DFT results

| crystal | symmetry | method | mean atomic volume [Å³ per atom] | observed |
|---|---|---|---|---|
| Ca4Ag3Bi | R-3m | DFT (r2SCAN) | 26.8 | - |
| SnSiO4 | Cmmm | DFT-PBEsol | 10.0 | - |
| YSc2Sb3 | I4/mmm | DFT (r2SCAN) | 27.0 | - |
| YAu4Sn | P4/mmm | DFT-PBEsol | 19.9 | - |
| gray antimony (Sb) | - | DFT (r2SCAN) | 31.6 | volume 30.21 Å³/atom (299 K, diffraction) |
| Hf5NbRu6 | Immm | DFT-PBEsol | 16.3 | - |
| MgSc2O | R3m | DFT (r2SCAN) | 17.4 | - |
| BaCa3Zn2N2Sb2 | Pm | hybrid DFT (HSE06) | 23.8 | - |